Computed values

* MoP (space group P$\bar{6}$m2): DFT-LDA DOS near E$_F$ (about ±0.2 eV) 0.379 states/eV per atom, average Fermi velocity 6.383 10⁵ m/s
* Sr$_2$Hf$_7$O$_{16}$ (space group R$\bar{3}$), -1.5% biaxial strain in the (0001) plane: GGA-PBE lattice parameter a 6.307 Å, c-axis length 27.08 Å, D$_{calc}$ 8.975 g/cc, avg. NN distance r$_{NN}$ 2.110 Å, distance from hafnium to the closest atom in its first coordination shell 2.039 Å, longest Hf bond length in the first coordination shell 2.292 Å
* CdMnSe$_2$ (space group Cm), +2.25% uniaxial strain along [001]: DFT-LDA total magnetic moment per atom 0.00 μB per atom
* 1T-TaSe$_2$, +2% biaxial strain in the (0001) plane: DFT-LDA mean atomic volume 20.9 Å³ per atom; vs lab value: unstrained TaSe2 (P63/mmc): volume 21.75 Å³/atom (diffraction)
* SnP$_3$ (space group R$\bar{3}$m), +1.5% uniaxial strain along [0001]: GGA-PBE lattice parameter a 7.437 Å, c-axis length 10.93 Å, D$_{calc}$ 4.026 g/cc, avg. NN distance r$_{NN}$ 2.352 Å, distance from tin to the closest atom in its first coordination shell 2.708 Å, longest Sn bond length in the first coordination shell 2.992 Å; vs lab value: unstrained SnP3 (R-3m): a = 7.378, c = 10.512 Å (diffraction), density 4.1 g/cm³ (273 K)
* hcp La (space group P6$_3$/mmc): DFT-LDA lattice parameter a 3.566 Å, c-axis length 5.915 Å, D$_{calc}$ 7.082 g/cc, avg. NN distance r$_{NN}$ 3.566 Å, distance from lanthanum to the closest atom in its first coordination shell 3.566 Å, longest La bond length in the first coordination shell 3.604 Å; vs lab value: La (hexagonal, P63/mmc): density 6.19 g/cm³ (298 K)
* CaGe$_6$N$_8$ (space group Imm2): r²SCAN D$_{calc}$ 4.775 g/cc, avg. NN distance r$_{NN}$ 1.866 Å, lattice parameter a 8.307 Å, unit cell dimension b 9.670 Å, c-axis length 5.090 Å, average Ca-site bond length (2 nearest neighbors) 2.381 Å
* Ni$_4$GeS$_8$ (space group F$\bar{4}$3m): PW91 DOS near E$_F$ (about ±0.4 eV) 0.646 states/eV per atom
* SiO2 (space group C2221), -1% biaxial strain in the (001) plane: HSE06@PBE calculated band-gap energy 7.55 eV; vs lab value: unstrained SiO2 (amorphous, fused silica): band gap 9.0 eV (298 K)
* ordered Sn$_{0.5}$Si$_{0.5}$C (space group P3m1), -3% uniaxial strain along [0001]: GGA-PBEsol electron effective mass m* 0.39 m₀
* In3GaSe3S (space group P3m1): r2SCAN+rVV10 E$_{form}$ -0.67 eV per atom
* Ga$_2$NP (space group P$\bar{6}$m2): PBE+D3(BJ) (remark: doubtful) c-axis length 6.878 Å
* Li$_4$OS (space group P$\bar{4}$3m): GGA-PBE (remark: doubtful: the cell is unstable against strain in DFT) C11 31.59 GPa, C12 32.54 GPa, C44 -98.78 GPa
* zinc-blende InAs: DFT-LDA mean atomic volume 27.4 Å³ per atom; vs lab value: volume 27.79 Å³/atom (diffraction)
* ordered Ge$_{0.25}$Si$_{0.75}$ (space group C2/m), -0.75% uniaxial strain along [100]: MACE-MPA-0 (machine-learned potential) elastic strain energy 0.537 meV/atom, uniaxial normal stress (compression negative) -1.088 GPa
* CdMgSSe (space group P3m1), +0.5% biaxial strain in the (11-20) plane: GGA-PBE ε$_⊥$ (normal to the (11$\bar{2}$0) plane) -0.505 %
* CoNi$_3$Ge$_2$Si$_2$ (space group Pm): AM05 DOS near E$_F$ (about ±0.2 eV) 0.290 states/eV per atom
* GaTe, sheet: GGA-PBEsol electron affinity 3.77 eV
* ZrSnSi$_2$O$_8$ (space group Immm), -4.5% biaxial strain in the (001) plane: GGA-PBEsol harmonic mean of the directional hole effective masses 1.579 m₀, elastic strain energy 108.4 meV/atom, ⟨σ$_∥$⟩ (tension positive) -41.61 GPa
* ScTeCl, two-dimensional structure, +3% biaxial strain in its plane: r²SCAN minimum optical phonon frequency ω$_{min}$ at the Γ point (imaginary modes negative) 116.7 cm^-1
* Mo$_7$Rh$_3$ (space group P3m1): GGA-PBEsol DOS near E$_F$ (about ±0.2 eV) 1.065 states/eV per atom
* CoFePt2Ni4 (space group Pmmm): SCAN total magnetic moment per atom 1.17 μB per atom
* Fe$_3$CoPd$_2$ (space group P3m1): PET-OMat-S (machine-learned potential) (remark: without LO-TO splitting) highest Γ-point phonon frequency 250 cm^-1
* Ni$_2$OSBr$_2$ (space group Pmm2), at 3 GPa: rev-vdW-DF2 total magnetic moment per atom 0.07 μB per atom